Relaxed structures from a DFT study of Co on Zn's site in ZnInGaO4 (R3m)

They can include metastable forms and reference structures, such as a clean host or a free molecule. Learned potentials proposed many of the starting structures, and made any amorphous part.

A periodic cell (CoGa25In25O100Zn24, charge +3, atomic moments summing to 3.8 μB), relaxed in r2SCAN:
175
Lattice="-8.2766 -4.7785 8.5883 0 9.557 8.5883 -8.2766 4.7785 -8.5883" pbc="T T T"
Co -8.275 4.778 -8.583
O -8.276 4.779 -6.164
Ga -9.924 3.827 -5.965
Ga -6.627 3.828 -5.973
Ga -8.275 6.681 -5.966
O -9.905 3.836 -4.067
O -6.646 3.837 -4.072
O -8.275 6.662 -4.067
In -13.236 1.913 -3.05
In -9.928 1.906 -2.998
In -6.623 1.907 -3.003
In -3.314 1.913 -3.046
In -11.588 4.782 -3
In -4.962 4.782 -3.006
In -9.936 7.645 -2.999
In -6.614 7.646 -3
In -8.276 10.507 -3.046
In -8.275 4.777 -2.926
O -11.595 2.862 -1.968
O -4.957 2.862 -1.972
O -8.275 8.611 -1.966
O -8.274 2.851 -1.941
O -9.944 5.743 -1.938
O -6.604 5.743 -1.94
Zn -13.199 0.017 -0.018
Zn -3.351 0.018 -0.015
Zn -14.863 2.887 -0.021
Zn -11.582 2.866 0.001
Zn -8.276 2.853 0.033
Zn -4.97 2.867 -0.003
Zn -1.689 2.887 -0.018
Zn -9.94 5.741 0.033
Zn -6.609 5.743 0.031
Zn -8.276 8.604 0
Zn -9.938 11.43 -0.016
Zn -6.611 11.428 -0.017
O -11.602 4.78 0.546
O -8.274 4.783 0.542
O -4.949 4.779 0.547
O -9.939 7.662 0.544
O -6.613 7.662 0.545
O -8.275 10.523 0.548
O -13.25 1.909 0.551
O -9.941 1.902 0.553
O -6.61 1.902 0.554
O -3.304 1.911 0.552
O -13.276 -0.023 2.447
O -3.272 -0.023 2.446
O -14.937 2.85 2.441
O -1.614 2.849 2.443
O -9.935 11.512 2.436
O -6.615 11.51 2.439
Ga -11.587 -0.965 2.53
Ga -8.276 -0.955 2.524
Ga -4.964 -0.965 2.53
O -9.939 -0.006 2.499
O -6.613 -0.006 2.501
Ga -13.251 1.906 2.528
Ga -9.936 1.908 2.528
Ga -6.616 1.908 2.527
Ga -3.3 1.906 2.53
O -11.6 2.862 2.491
O -8.276 2.866 2.481
O -4.951 2.862 2.496
Ga -14.906 4.78 2.533
Ga -11.591 4.775 2.531
Ga -8.275 4.778 2.531
Ga -4.959 4.775 2.531
Ga -1.646 4.78 2.534
O -13.25 5.729 2.487
O -9.934 5.736 2.47
O -6.616 5.736 2.473
O -3.3 5.729 2.489
Ga -13.241 7.642 2.531
Ga -3.31 7.642 2.531
Ga -9.931 7.651 2.532
Ga -6.619 7.651 2.533
O -11.589 8.606 2.484
O -8.275 8.614 2.48
O -4.961 8.607 2.483
Ga -11.595 10.518 2.531
Ga -8.275 10.525 2.528
Ga -4.956 10.518 2.532
O -11.603 -0.948 4.475
O -8.276 -0.941 4.473
O -4.946 -0.945 4.476
O -13.265 1.902 4.466
O -9.935 1.917 4.469
O -6.619 1.917 4.468
O -3.287 1.9 4.469
O -14.896 4.759 4.476
O -11.584 4.777 4.469
O -8.277 4.783 4.467
O -4.968 4.778 4.469
O -1.657 4.759 4.478
O -13.227 7.637 4.475
O -9.926 7.647 4.467
O -6.626 7.647 4.468
O -3.325 7.637 4.475
O -11.567 10.52 4.473
O -8.277 10.537 4.462
O -4.983 10.518 4.474
In -8.277 -2.834 5.532
In -9.934 0.01 5.541
In -6.618 0.012 5.54
In -11.587 2.867 5.541
In -8.275 2.87 5.542
In -4.967 2.867 5.54
In -13.232 5.725 5.547
In -9.929 5.734 5.548
In -6.623 5.733 5.548
In -3.321 5.726 5.548
In -14.867 8.584 5.54
In -11.574 8.599 5.547
In -8.277 8.604 5.546
In -4.977 8.598 5.55
In -1.685 8.584 5.539
O -9.924 -1.915 6.613
O -6.626 -1.914 6.61
O -11.58 0.961 6.616
O -8.277 0.957 6.604
O -4.972 0.962 6.617
O -13.233 3.826 6.621
O -9.931 3.823 6.607
O -6.622 3.823 6.609
O -3.319 3.825 6.62
O -14.896 6.695 6.615
O -11.585 6.69 6.607
O -8.276 6.691 6.607
O -4.969 6.69 6.608
O -1.656 6.694 6.615
O -9.929 9.549 6.619
O -6.623 9.55 6.616
O -13.246 9.554 6.613
O -3.305 9.553 6.615
Zn -11.576 0.961 8.582
Zn -8.277 0.976 8.561
Zn -4.977 0.962 8.584
Zn -13.225 3.834 8.589
Zn -9.925 3.828 8.566
Zn -6.627 3.828 8.566
Zn -3.326 3.834 8.587
Zn -11.558 6.681 8.565
Zn -8.276 6.688 8.567
Zn -4.993 6.682 8.566
Zn -9.928 9.541 8.59
Zn -6.623 9.543 8.586
O -8.276 -2.998 9.056
O -9.911 -0.002 9.139
O -6.641 -0.003 9.138
O -11.572 2.869 9.138
O -8.276 2.87 9.143
O -4.98 2.871 9.139
O -9.922 5.723 9.149
O -6.63 5.723 9.149
O -13.231 5.752 9.141
O -3.32 5.752 9.141
O -11.601 8.584 9.146
O -8.275 8.586 9.149
O -4.951 8.585 9.147
O -15.01 8.668 9.062
O -1.54 8.669 9.056
O -8.275 0.972 11.117
Ga -8.275 2.875 11.127
O -9.929 3.818 11.111
O -6.622 3.817 11.115
Ga -9.921 5.726 11.123
Ga -6.631 5.726 11.123
O -11.568 6.678 11.12
O -8.276 6.684 11.12
O -4.983 6.677 11.122
O -8.277 2.896 13.105
O -9.906 5.715 13.103
O -6.647 5.715 13.104
O -8.273 4.776 15.349

A periodic cell (CoGa25In25O100Zn24, atomic moments summing to 2.9 μB), relaxed in r2SCAN:
175
Lattice="-8.2766 -4.7785 8.5883 0 9.557 8.5883 -8.2766 4.7785 -8.5883" pbc="T T T"
Co -8.275 4.778 -8.53
O -8.275 4.778 -6.161
Ga -9.936 3.819 -6.066
Ga -6.615 3.819 -6.066
Ga -8.275 6.696 -6.066
O -9.917 3.83 -4.121
O -6.634 3.83 -4.12
O -8.275 6.673 -4.121
In -13.242 1.911 -3.043
In -9.93 1.911 -3.044
In -6.621 1.911 -3.044
In -3.31 1.911 -3.043
In -11.586 4.778 -3.044
In -8.275 4.778 -3.023
In -4.966 4.778 -3.044
In -9.931 7.644 -3.044
In -6.62 7.644 -3.044
In -8.276 10.512 -3.043
O -11.582 2.869 -1.984
O -8.276 2.864 -1.978
O -4.969 2.869 -1.984
O -9.933 5.735 -1.978
O -6.618 5.735 -1.978
O -8.275 8.596 -1.984
Zn -11.586 2.867 -0.014
Zn -8.276 2.866 -0.009
Zn -4.966 2.867 -0.013
Zn -9.933 5.735 -0.01
Zn -6.62 5.735 -0.009
Zn -8.276 8.601 -0.014
O -13.241 1.912 0.554
O -9.932 1.91 0.554
O -6.62 1.91 0.554
O -3.31 1.912 0.554
O -11.588 4.779 0.554
O -8.276 4.779 0.553
O -4.964 4.778 0.554
O -9.932 7.647 0.554
O -6.62 7.647 0.554
O -8.276 10.512 0.554
Ga -11.585 -0.956 2.524
Ga -8.275 -0.958 2.527
Ga -4.966 -0.956 2.524
O -13.239 0.001 2.51
O -9.929 0 2.508
O -6.621 0 2.508
O -3.312 0.001 2.511
Ga -13.24 1.911 2.525
Ga -9.931 1.911 2.525
Ga -6.62 1.911 2.525
Ga -3.31 1.911 2.525
O -14.894 2.868 2.507
O -11.585 2.867 2.506
O -8.275 2.867 2.507
O -4.965 2.867 2.507
O -1.657 2.868 2.511
Ga -14.896 4.78 2.524
Ga -11.586 4.778 2.525
Ga -8.276 4.778 2.525
Ga -4.965 4.778 2.525
Ga -1.655 4.779 2.524
O -13.24 5.734 2.508
O -9.93 5.733 2.506
O -6.62 5.733 2.507
O -3.31 5.734 2.507
Ga -13.243 7.646 2.526
Ga -9.931 7.645 2.525
Ga -6.62 7.645 2.525
Ga -3.308 7.646 2.526
O -11.586 8.599 2.508
O -8.275 8.599 2.506
O -4.965 8.599 2.508
Ga -11.587 10.511 2.524
Ga -8.275 10.511 2.525
Ga -4.964 10.511 2.524
O -9.93 11.464 2.506
O -6.62 11.465 2.51
O -11.588 -0.956 4.475
O -8.275 -0.962 4.478
O -4.964 -0.957 4.475
O -13.241 1.912 4.476
O -9.931 1.91 4.476
O -6.62 1.91 4.477
O -3.31 1.911 4.477
O -14.898 4.777 4.475
O -11.586 4.778 4.476
O -8.276 4.778 4.476
O -4.965 4.778 4.477
O -1.653 4.777 4.475
O -13.246 7.648 4.478
O -9.931 7.645 4.476
O -6.62 7.645 4.476
O -3.305 7.648 4.478
O -11.585 10.513 4.475
O -8.276 10.512 4.476
O -4.966 10.513 4.475
In -9.93 -0.002 5.547
In -6.621 -0.002 5.548
In -11.585 2.867 5.55
In -8.276 2.866 5.55
In -4.965 2.867 5.55
In -13.242 5.735 5.547
In -9.931 5.734 5.55
In -6.62 5.734 5.55
In -3.309 5.735 5.548
In -11.587 8.6 5.547
In -8.276 8.6 5.55
In -4.964 8.601 5.547
In -8.275 -2.874 5.565
In -14.901 8.603 5.564
In -1.649 8.603 5.565
O -9.935 -1.912 6.609
O -6.615 -1.911 6.609
O -11.587 0.954 6.608
O -8.275 0.954 6.609
O -4.964 0.954 6.608
O -13.243 3.823 6.607
O -9.931 3.823 6.61
O -6.621 3.822 6.61
O -3.308 3.822 6.608
O -14.898 6.685 6.609
O -11.588 6.69 6.609
O -8.276 6.689 6.61
O -4.964 6.69 6.609
O -1.653 6.684 6.609
O -13.238 9.559 6.609
O -9.932 9.557 6.607
O -6.62 9.558 6.608
O -3.312 9.56 6.609
Zn -9.933 -1.909 8.576
Zn -6.617 -1.908 8.577
Zn -11.586 0.957 8.576
Zn -8.276 0.957 8.577
Zn -4.966 0.958 8.576
Zn -13.24 3.823 8.576
Zn -9.93 3.823 8.579
Zn -6.622 3.823 8.578
Zn -3.312 3.822 8.576
Zn -14.896 6.686 8.576
Zn -11.586 6.689 8.578
Zn -8.276 6.689 8.579
Zn -4.966 6.69 8.577
Zn -1.656 6.685 8.577
Zn -13.238 9.558 8.576
Zn -9.93 9.556 8.576
Zn -6.622 9.556 8.576
Zn -3.313 9.558 8.576
O -8.276 -2.848 9.142
O -9.932 0.002 9.143
O -6.62 0.003 9.143
O -11.586 2.868 9.144
O -8.276 2.867 9.144
O -4.967 2.868 9.144
O -13.241 5.733 9.143
O -9.932 5.734 9.144
O -6.621 5.734 9.144
O -3.312 5.733 9.143
O -14.88 8.592 9.142
O -11.585 8.601 9.143
O -8.276 8.6 9.144
O -4.967 8.601 9.143
O -1.672 8.592 9.142
O -8.275 0.956 11.097
Ga -8.275 2.868 11.115
O -9.93 3.822 11.094
O -6.62 3.822 11.093
Ga -9.93 5.733 11.115
Ga -6.621 5.733 11.115
O -11.585 6.689 11.097
O -8.275 6.688 11.093
O -4.965 6.689 11.097
O -8.275 2.87 13.068
O -9.928 5.732 13.068
O -6.623 5.731 13.068
O -8.275 4.777 15.231

A periodic cell (CoGa25In25O100Zn24, charge +2, atomic moments summing to 4.8 μB), relaxed in r2SCAN:
175
Lattice="-8.2766 -4.7785 8.5883 0 9.557 8.5883 -8.2766 4.7785 -8.5883" pbc="T T T"
O -8.278 4.779 -6.175
Ga -9.925 3.827 -5.981
Ga -6.628 3.827 -5.987
Ga -8.277 6.681 -5.98
O -9.909 3.836 -4.079
O -6.649 3.838 -4.081
O -8.277 6.663 -4.079
In -13.239 1.915 -3.049
In -9.932 1.909 -3.005
In -6.625 1.91 -3.01
In -3.317 1.915 -3.048
In -11.589 4.782 -3.007
In -4.967 4.782 -3.01
In -9.937 7.645 -3.006
In -6.62 7.646 -3.004
In -8.279 10.506 -3.048
In -8.277 4.778 -2.943
O -11.595 2.864 -1.973
O -4.962 2.864 -1.973
O -8.279 8.609 -1.972
O -8.278 2.854 -1.949
O -9.944 5.74 -1.949
O -6.611 5.741 -1.949
Zn -13.203 0.016 -0.03
Zn -3.356 0.019 -0.018
Co -0.001 0 -0.003
Zn -14.86 2.895 -0.016
Zn -11.579 2.872 -0.001
Zn -8.277 2.859 0.024
Zn -4.978 2.874 -0.003
Zn -1.695 2.896 -0.018
Zn -9.939 5.738 0.024
Zn -6.615 5.738 0.024
Zn -8.277 8.59 -0.001
Zn -9.938 11.422 -0.016
Zn -6.616 11.425 -0.028
O -13.249 1.903 0.547
O -3.307 1.909 0.549
O -8.273 10.521 0.547
O -9.94 1.9 0.556
O -6.614 1.9 0.557
O -11.602 4.777 0.555
O -8.277 4.778 0.555
O -4.953 4.778 0.557
O -9.939 7.658 0.556
O -6.616 7.657 0.557
O -13.277 -0.023 2.449
O -3.275 -0.025 2.437
O -14.937 2.847 2.435
O -1.616 2.848 2.437
O -9.934 11.512 2.435
O -6.619 11.51 2.447
Ga -11.588 -0.964 2.525
Ga -8.277 -0.954 2.522
Ga -4.966 -0.965 2.525
O -9.94 -0.007 2.504
O -6.614 -0.008 2.506
Ga -13.251 1.905 2.523
Ga -9.935 1.908 2.524
Ga -6.618 1.908 2.525
Ga -3.302 1.906 2.523
O -11.601 2.859 2.501
O -8.277 2.862 2.5
O -4.953 2.859 2.504
Ga -14.905 4.782 2.525
Ga -11.591 4.777 2.524
Ga -8.276 4.778 2.526
Ga -4.962 4.777 2.525
Ga -1.647 4.783 2.525
O -13.252 5.73 2.503
O -9.935 5.736 2.499
O -6.617 5.736 2.501
O -3.3 5.731 2.506
Ga -13.241 7.645 2.52
Ga -9.933 7.65 2.524
Ga -6.62 7.65 2.524
Ga -3.312 7.645 2.522
O -11.589 8.611 2.504
O -8.277 8.616 2.501
O -4.963 8.611 2.504
Ga -11.594 10.517 2.525
Ga -8.276 10.522 2.523
Ga -4.959 10.517 2.525
O -11.605 -0.947 4.473
O -8.279 -0.94 4.475
O -4.949 -0.946 4.472
O -13.27 1.901 4.462
O -9.939 1.914 4.47
O -6.618 1.913 4.47
O -3.286 1.897 4.461
O -14.902 4.757 4.471
O -11.589 4.774 4.469
O -8.279 4.779 4.471
O -4.965 4.774 4.47
O -1.656 4.758 4.472
O -13.227 7.636 4.471
O -9.929 7.649 4.469
O -6.628 7.65 4.47
O -3.326 7.639 4.475
O -11.571 10.526 4.471
O -8.281 10.541 4.462
O -4.984 10.523 4.473
In -8.278 -2.832 5.532
In -9.937 0.014 5.543
In -6.62 0.014 5.543
In -11.588 2.869 5.54
In -8.278 2.87 5.541
In -4.969 2.869 5.538
In -13.234 5.724 5.541
In -9.931 5.733 5.542
In -6.625 5.733 5.541
In -3.323 5.725 5.543
In -14.87 8.585 5.516
In -11.574 8.598 5.54
In -8.279 8.6 5.54
In -4.982 8.598 5.543
In -1.687 8.584 5.533
O -9.927 -1.915 6.611
O -6.628 -1.914 6.611
O -11.588 0.962 6.611
O -8.279 0.958 6.604
O -4.969 0.962 6.611
O -13.238 3.824 6.613
O -9.934 3.823 6.605
O -6.622 3.823 6.604
O -3.318 3.822 6.612
O -14.899 6.7 6.603
O -11.588 6.69 6.603
O -8.278 6.691 6.605
O -4.969 6.69 6.604
O -1.657 6.696 6.611
O -13.252 9.552 6.602
O -9.931 9.552 6.612
O -6.627 9.553 6.611
O -3.306 9.554 6.61
Zn -11.583 0.965 8.582
Zn -8.278 0.984 8.567
Zn -4.973 0.964 8.582
Zn -13.233 3.825 8.583
Zn -9.929 3.826 8.57
Zn -6.626 3.825 8.567
Zn -3.322 3.824 8.582
Zn -11.568 6.678 8.566
Zn -8.278 6.686 8.57
Zn -4.991 6.677 8.567
Zn -9.93 9.547 8.583
Zn -6.627 9.548 8.582
O -8.278 -2.996 9.053
O -9.916 0 9.141
O -6.64 0 9.141
O -11.581 2.872 9.147
O -4.976 2.873 9.147
O -13.239 5.753 9.141
O -3.32 5.75 9.142
O -11.603 8.589 9.141
O -8.278 8.593 9.147
O -4.958 8.587 9.142
O -15.006 8.664 9.058
O -1.546 8.667 9.053
O -8.277 2.878 9.152
O -9.927 5.731 9.151
O -6.631 5.728 9.152
O -8.276 0.971 11.118
Ga -8.277 2.878 11.116
O -9.932 3.823 11.121
O -6.622 3.823 11.128
Ga -9.924 5.73 11.116
Ga -6.631 5.729 11.116
O -11.575 6.683 11.118
O -8.277 6.689 11.121
O -4.979 6.682 11.119
O -8.283 2.896 13.097
O -9.907 5.719 13.099
O -6.65 5.724 13.097
O -8.276 4.777 15.346

A periodic cell (CoGa9In9O36Zn8, charge +3, net moment 4 μB), relaxed in HSE06 with forces of up to 0.14 eV/Å left:
63
Lattice="-4.966 -8.6013 0 4.966 -8.6013 0 -1.6553 -4.7785 8.5883" pbc="T T T"
Co -0.01 -17.198 0.151
O -0.003 -15.428 0.438
O 3.427 -9.485 0.437
O -3.424 -9.49 0.48
O 1.639 -6.681 0.541
O -1.666 -12.403 0.559
O 1.646 -12.42 0.559
O -0.025 -9.559 0.559
O -1.64 -6.69 0.568
O 0.007 -3.838 0.568
O -0.01 -17.198 2.235
O -1.61 -14.35 2.408
O 1.62 -14.352 2.447
O 3.307 -11.429 2.446
O 1.691 -8.633 2.407
Ga -1.647 -12.421 2.52
Ga 1.656 -12.425 2.531
O -3.321 -11.438 2.488
Ga 0.001 -9.566 2.521
O -1.687 -8.607 2.491
Ga -1.654 -6.684 2.53
Ga 1.67 -6.698 2.493
Ga -0.004 -3.827 2.53
Ga -0.005 -15.27 2.612
O 0.019 -11.479 2.561
Ga -3.294 -9.567 2.619
Ga 3.289 -9.564 2.614
O 0.006 -5.737 2.56
O -3.255 -15.324 4.428
O -1.606 -18.12 4.483
O -0.007 -15.355 4.482
O -1.676 -12.45 4.46
O 1.739 -12.472 4.525
O -5.032 -12.433 4.522
O -3.372 -9.523 4.499
O 0.012 -9.525 4.461
O -1.68 -6.628 4.523
In 0.073 -5.776 5.448
In -0.007 -11.464 5.497
In 1.601 -14.368 5.553
In -1.662 -14.34 5.556
In -3.314 -11.473 5.551
In 3.312 -11.405 5.553
In -1.653 -8.595 5.552
In 1.656 -8.593 5.558
In -0.004 -17.2 5.665
O -1.673 -16.236 6.609
O -3.342 -13.394 6.581
O 0.002 -13.379 6.583
O -4.977 -10.535 6.627
O -1.66 -10.509 6.566
O 1.656 -10.515 6.583
O -3.297 -7.625 6.627
O -0.003 -7.61 6.582
O -1.662 -4.777 7.037
Zn -3.276 -13.34 8.542
Zn -1.661 -10.51 8.541
Zn 1.581 -10.469 8.55
Zn -0.017 -7.696 8.544
Zn -1.665 -16.242 8.573
Zn -0.076 -13.338 8.551
Zn -4.898 -10.489 8.585
Zn -3.298 -7.717 8.586

A periodic cell (CoGa9In9O36Zn8, charge +2, net moment 5 μB), relaxed in HSE06 with forces of up to 0.20 eV/Å left:
63
Lattice="-4.966 -8.6013 0 4.966 -8.6013 0 -1.6553 -4.7785 8.5883" pbc="T T T"
Co -4.963 -8.603 0.007
Zn -3.268 -5.721 0.004
Zn -1.646 -2.911 0.005
O -0.007 -15.447 0.458
O -3.437 -9.483 0.477
O 3.441 -9.473 0.459
O -1.663 -12.415 0.556
O 1.648 -12.421 0.559
O -0.013 -9.556 0.556
O -1.645 -6.691 0.563
O 1.643 -6.684 0.552
O 0.006 -3.833 0.563
O 0 -17.203 2.416
O -1.613 -14.352 2.429
O 1.617 -14.354 2.446
O 3.308 -11.426 2.446
O 1.691 -8.63 2.43
Ga -1.65 -12.422 2.524
Ga 1.653 -12.422 2.529
O 0.008 -11.472 2.538
O -3.314 -11.431 2.473
Ga 0.001 -9.562 2.525
O -1.689 -8.617 2.475
Ga -1.659 -6.689 2.527
Ga 1.666 -6.696 2.508
O 0.002 -5.735 2.54
Ga -0.002 -3.819 2.527
Ga -0.004 -15.3 2.61
Ga -3.317 -9.553 2.62
Ga 3.316 -9.549 2.611
O -3.279 -15.309 4.445
O -1.634 -18.14 4.506
O -0.005 -15.319 4.505
O 1.71 -12.456 4.493
O -5.005 -12.421 4.493
O -1.676 -12.442 4.465
O -3.339 -9.541 4.52
O 0.005 -9.531 4.466
O -1.679 -6.657 4.493
In -0.002 -11.467 5.508
In 0.03 -5.753 5.478
In -0.004 -17.199 5.632
In -1.662 -14.337 5.558
In 1.629 -14.35 5.556
In -3.317 -11.472 5.559
In 3.31 -11.44 5.556
In -1.655 -8.592 5.56
In 1.652 -8.593 5.559
O -1.672 -16.237 6.614
O -3.337 -13.39 6.592
O 0.002 -13.372 6.595
O -4.979 -10.528 6.629
O -1.652 -10.513 6.581
O 1.65 -10.517 6.594
O -3.303 -7.626 6.631
O -0.004 -7.617 6.594
O -1.65 -4.782 6.784
Zn -1.663 -16.243 8.579
Zn -3.285 -13.353 8.558
Zn -0.045 -13.348 8.564
Zn -1.658 -10.512 8.555
Zn 1.604 -10.491 8.564
Zn -0.011 -7.682 8.56

A periodic cell (CoGa9In9O36Zn8, charge +1, net moment 4 μB), relaxed in HSE06:
63
Lattice="-4.966 -8.6013 0 4.966 -8.6013 0 -1.6553 -4.7785 8.5883" pbc="T T T"
Zn -3.303 -5.729 0.003
Zn -1.657 -2.878 0.002
Co -4.94 -8.619 0.079
O -0.027 -15.372 0.519
O -3.365 -9.525 0.493
O 3.366 -9.493 0.517
O -1.659 -12.422 0.556
O 1.646 -12.42 0.556
O -0.005 -9.556 0.556
O -1.657 -6.691 0.56
O 1.643 -6.684 0.554
O 0 -3.821 0.56
O 0.012 -17.211 2.401
O -1.64 -14.341 2.48
O 1.637 -14.341 2.467
Ga -1.652 -12.423 2.523
Ga 1.654 -12.423 2.53
O 0.005 -11.471 2.525
O -3.312 -11.449 2.489
O 3.306 -11.449 2.466
Ga 0.001 -9.56 2.523
O -1.672 -8.609 2.49
O 1.668 -8.611 2.48
Ga -1.659 -6.687 2.529
Ga 1.654 -6.689 2.518
O -0.004 -5.731 2.521
Ga -0.004 -3.82 2.529
Ga -0.003 -15.289 2.556
Ga -3.303 -9.561 2.572
Ga 3.306 -9.556 2.558
O -1.634 -18.153 4.48
O -3.305 -15.295 4.462
O 0.006 -15.314 4.478
O -4.988 -12.422 4.487
O -1.666 -12.428 4.467
O 1.689 -12.443 4.49
O -3.331 -9.546 4.492
O -0.002 -9.546 4.468
O -1.668 -6.672 4.487
In -1.658 -14.337 5.535
In -0.003 -11.466 5.522
In 1.655 -8.598 5.536
In 0.005 -5.737 5.534
In -0.003 -17.2 5.594
In 1.653 -14.338 5.575
In -3.315 -11.469 5.55
In 3.312 -11.465 5.576
In -1.657 -8.597 5.55
O -1.667 -16.239 6.599
O -3.317 -13.381 6.591
O -0.006 -13.375 6.589
O -4.972 -10.517 6.619
O -1.658 -10.51 6.589
O 1.649 -10.509 6.59
O -3.309 -7.637 6.619
O -0.002 -7.638 6.591
O -1.646 -4.783 6.725
Zn -1.661 -16.244 8.571
Zn -3.287 -13.361 8.557
Zn -0.023 -13.36 8.563
Zn -1.665 -10.508 8.566
Zn 1.627 -10.505 8.565
Zn -0.005 -7.677 8.558

A periodic cell (CoGa9In9O36Zn8, net moment 3 μB), relaxed in HSE06 with forces of up to 0.18 eV/Å left:
63
Lattice="-4.966 -8.6013 0 4.966 -8.6013 0 -1.6553 -4.7785 8.5883" pbc="T T T"
Co -0.002 -17.202 0.055
O -0.006 -15.265 0.557
O -1.659 -12.424 0.557
O 1.65 -12.422 0.554
O -3.289 -9.57 0.554
O -0.003 -9.555 0.558
O 3.284 -9.566 0.557
O -1.656 -6.691 0.556
O 1.652 -6.689 0.555
O -0.001 -3.823 0.555
O 0.002 -17.203 2.427
Ga 0 -15.284 2.521
O -1.659 -14.335 2.524
O 1.659 -14.334 2.508
Ga -1.656 -12.424 2.52
Ga 1.656 -12.424 2.522
O -3.312 -11.472 2.522
O 0.001 -11.469 2.512
O 3.311 -11.472 2.508
Ga -3.304 -9.561 2.518
Ga 0 -9.556 2.52
Ga 3.304 -9.561 2.521
O -1.653 -8.598 2.522
O 1.653 -8.598 2.524
Ga -1.654 -6.688 2.524
Ga 1.653 -6.688 2.523
O 0 -5.734 2.51
Ga -0.001 -3.825 2.524
O -1.642 -18.157 4.468
O -3.317 -15.288 4.479
O 0.005 -15.303 4.468
O -4.971 -12.425 4.478
O -1.654 -12.422 4.472
O 1.657 -12.425 4.476
O -0.002 -9.559 4.473
O -3.325 -9.549 4.465
O -1.657 -6.685 4.478
In -1.655 -14.334 5.537
In -3.314 -11.465 5.538
In -0.001 -11.468 5.544
In -1.66 -8.599 5.539
In 1.655 -8.601 5.537
In -0.002 -17.201 5.564
In 1.659 -14.329 5.56
In 3.307 -11.474 5.559
In -0.011 -5.727 5.565
O -1.662 -16.242 6.595
O -3.31 -13.374 6.592
O -0.007 -13.379 6.592
O -4.968 -10.511 6.598
O -1.662 -10.508 6.591
O 1.651 -10.506 6.592
O -3.313 -7.643 6.598
O -0.004 -7.648 6.592
O -1.661 -4.774 6.625
Zn -1.66 -16.245 8.575
Zn -3.308 -13.377 8.567
Zn -0.008 -13.378 8.57
Zn -4.965 -10.51 8.577
Zn -1.659 -10.511 8.571
Zn 1.649 -10.508 8.569
Zn -0.002 -7.651 8.567
Zn -3.314 -7.649 8.577

A periodic cell (CoGa9In9O36Zn8, charge -1), relaxed in HSE06:
63
Lattice="-4.966 -8.6013 0 4.966 -8.6013 0 -1.6553 -4.7785 8.5883" pbc="T T T"
Zn 1.638 -14.339 0.015
Zn 3.309 -11.446 0.016
Co -4.882 -8.633 0.233
O -0.053 -15.256 0.548
O -3.212 -9.615 0.548
O 3.264 -9.525 0.549
O -1.651 -12.421 0.573
O 1.65 -12.418 0.57
O 0.002 -9.557 0.573
O -1.659 -6.686 0.573
O 1.634 -6.674 0.565
O -0.003 -3.819 0.573
O 0.042 -17.216 2.238
Ga -0.004 -15.266 2.516
O -1.671 -14.332 2.545
O 1.658 -14.33 2.497
Ga -1.65 -12.425 2.53
Ga 1.662 -12.423 2.546
O -3.314 -11.485 2.544
O 0.01 -11.469 2.542
O 3.312 -11.466 2.497
Ga -3.264 -9.58 2.52
Ga 0.008 -9.554 2.53
Ga 3.294 -9.558 2.514
O -1.64 -8.583 2.542
O 1.649 -8.583 2.544
Ga 1.64 -6.676 2.54
O -0.01 -5.725 2.523
Ga -1.656 -6.676 2.555
Ga -0.008 -3.823 2.555
O -1.605 -18.147 4.453
O -3.329 -15.276 4.497
O 0.02 -15.331 4.456
O -4.993 -12.434 4.522
O -1.65 -12.416 4.482
O 1.694 -12.441 4.518
O -0.001 -9.557 4.481
O -3.338 -9.536 4.457
O -1.657 -6.654 4.521
In -1.647 -14.34 5.514
In -3.314 -11.462 5.537
In 0.005 -11.466 5.535
In -1.658 -8.594 5.537
In 1.668 -8.598 5.512
In 0.003 -17.199 5.587
In 1.681 -14.326 5.64
In 3.32 -11.486 5.638
In -0.006 -5.725 5.639
O -1.66 -16.239 6.598
O -3.281 -13.367 6.6
O -0.014 -13.377 6.591
O -4.951 -10.502 6.621
O -1.664 -10.503 6.591
O 1.651 -10.492 6.589
O -3.307 -7.655 6.621
O 0.008 -7.67 6.598
O -1.62 -4.79 6.808
Zn -1.652 -16.245 8.576
Zn -3.284 -13.359 8.564
Zn -0.015 -13.359 8.567
Zn -1.677 -10.498 8.572
Zn 1.629 -10.503 8.565
Zn -0.002 -7.677 8.562

A periodic cell (CoGa9In9O36Zn8, charge -1, net moment 4 μB), relaxed in HSE06 with forces of up to 0.10 eV/Å left:
63
Lattice="-4.966 -8.6013 0 4.966 -8.6013 0 -1.6553 -4.7785 8.5883" pbc="T T T"
Co -0.003 -17.202 0.049
O -0.005 -15.269 0.551
O -1.659 -12.425 0.556
O 1.65 -12.422 0.554
O -3.293 -9.568 0.55
O -0.002 -9.556 0.556
O 3.288 -9.566 0.552
O -1.656 -6.691 0.555
O 1.654 -6.69 0.552
O 0 -3.824 0.555
O 0 -17.202 2.423
Ga 0 -15.284 2.521
O -1.658 -14.335 2.515
O 1.657 -14.333 2.503
Ga -1.657 -12.423 2.522
Ga 1.655 -12.424 2.525
O -3.313 -11.471 2.515
O 0.001 -11.468 2.506
O 3.31 -11.471 2.502
Ga -3.306 -9.56 2.519
Ga -0.001 -9.556 2.523
Ga 3.304 -9.56 2.521
O -1.655 -8.597 2.516
O 1.654 -8.599 2.515
Ga -1.655 -6.686 2.527
Ga 1.653 -6.688 2.523
O -0.001 -5.734 2.503
Ga -0.003 -3.824 2.527
O -1.642 -18.154 4.469
O -3.316 -15.288 4.476
O 0.002 -15.305 4.468
O -4.973 -12.428 4.481
O -1.655 -12.421 4.474
O 1.659 -12.426 4.481
O -0.002 -9.559 4.474
O -3.325 -9.549 4.467
O -1.656 -6.681 4.482
In -1.658 -14.335 5.538
In -3.314 -11.466 5.543
In -0.003 -11.467 5.549
In -1.659 -8.599 5.543
In 1.654 -8.598 5.538
In -0.002 -17.2 5.566
In 1.655 -14.334 5.563
In 3.31 -11.469 5.563
In -0.003 -5.731 5.569
O -1.661 -16.243 6.599
O -3.307 -13.374 6.597
O -0.008 -13.38 6.594
O -4.965 -10.51 6.602
O -1.661 -10.508 6.595
O 1.652 -10.504 6.594
O -3.312 -7.646 6.602
O -0.003 -7.65 6.597
O -1.659 -4.776 6.624
Zn -1.66 -16.245 8.577
Zn -3.308 -13.376 8.569
Zn -0.008 -13.378 8.568
Zn -4.964 -10.51 8.578
Zn -1.658 -10.512 8.572
Zn 1.649 -10.509 8.568
Zn -3.313 -7.65 8.578
Zn -0.003 -7.651 8.568
